Computed values

* ordered MoSe1.5Te0.5 (Pmc21, #26), 2D sheet, 2 layers: HSE06@PBE calculated smallest direct gap 1.419 eV [experiment: MoSe1.5Te0.5 (alloy, P63/mmc): optical gap 1.42 eV (1 layer, photoluminescence peak)]
* (11-20) ordered InP0.5Sb0.5 surface (R3m, #160), 6.7 Å film: DFT (PBEsol) ionization potential 4.8 eV